Calculated properties

Compound & Symmetry & Case & Functional & Remark & Calculated band gap [eV] & experimental value \\
\hline
NaBeSb & P-6m2 & - & ωB97X & - & 4.52 & - \\
W2RuCuAl8 & P312 & - & DFT-HSE06 & - & 0.00 & - \\
NaMgAgF6 & P312 & on the lattice of NaMgCuF6 & DFT-HSE06 & doubtful: the cells may be in different spin or electronic states, so their differences needn't come from the stated change & 0.00 & - \\
bct Si & I4/mmm, no. 139 & +0.75% axial strain in the [001] direction & DFT (LDA) & doubtful: the gap is so narrow that the bands may be crossed or inverted & 0.11 & unstrained Si (cubic, Fd-3m): band gap 1.12 eV (298 K) \\
Ba4SrTe5 & R-3m & +3.6% uniaxial strain along [0001] & B3PW91 & - & 2.75 & - \\
CuSn3O4 & Amm2 & on the lattice of CdSn3O4 & HLE17 & - & 0.00 & - \\
CuAl & Pm-3m, no. 221 & (001)-plane biaxial strain: +2.4% & BEEF-vdW & - & 0.00 & unstrained CuAl (C2/m): band gap 0 eV (metallic, no gap) \\
V2AlC MAX phase & P63/mmc, no. 194 & (11-20)-plane biaxial strain: -1.5% & HISS & - & 0.00 & unstrained V2AlC (MAX phase, P63/mmc): band gap 0 eV (a metal, no gap) \\
Zr2SSe2Te & Cm, no. 8 & -0.5% axial strain in the [010] direction & rVV10 & - & 0.00 & - \\
α-CuInSe2 & - & (110)-plane biaxial strain: +0.8% & DFT-HSE06 & - & 0.80 & unstrained CuInSe2 (chalcopyrite, I-42d): band gap 0.99 eV \\
Mo2Co3Ni & P-6m2, no. 187 & - & r2SCAN-L & - & 0.00 & - \\
Ba5P4 & Cmce, no. 64 & - & DD-RSH-CAM & - & 1.63 & - \\
MgZn3CdTe5 & P1 & - & DFT-PBEsol & - & 1.30 & - \\
GaAl2PAs2 & I-4m2 & - & DFT-HSE06 & - & 2.09 & - \\
MgFePt2 & P4/mmm, no. 123 & (001)-plane biaxial strain: -0.5% & revTPSS & - & 0.00 & - \\
W2Ni & Cmmm, no. 65 & constrained to the W2Mo lattice & DFT-HSE06 & - & 0.00 & - \\
Bi2OS2 & Ibam, no. 72 & shear strain of +4.5% between the [100] and [001] directions & HISS+SOC & - & 1.79 & Bi2OS2 (P4/nmm): optical gap 0.99 eV (from a Tauc plot that assumes a direct transition, at an unstated temperature, by diffuse reflectance, on a powder) \\
Nb3Ta2Mo & Amm2, no. 38 & - & DFT-HSE06 & - & 0.00 & - \\
SnSiO4 & Cmmm & at 10 GPa & GW (G0W0@HSE06) & - & 5.68 & - \\
Cs2RuBr5Cl & I4mm, no. 107 & - & HSE12s & - & 2.00 & - \\
cubic perovskite CsVF3 & - & - & HISS & - & 6.10 & - \\
RuCo3Ni2 & P3m1 & - & DFT-PBEsol & - & 0.00 & - \\
InGa7Se6S2 & P3m1, no. 156 & uniaxial ε_[11-20] = +2%, ε_⊥ = 0 & DFT (LDA) & - & 0.52 & - \\
YAuAgGa & Imm2, no. 44 & - & DFT-HSE06 & - & 0.00 & - \\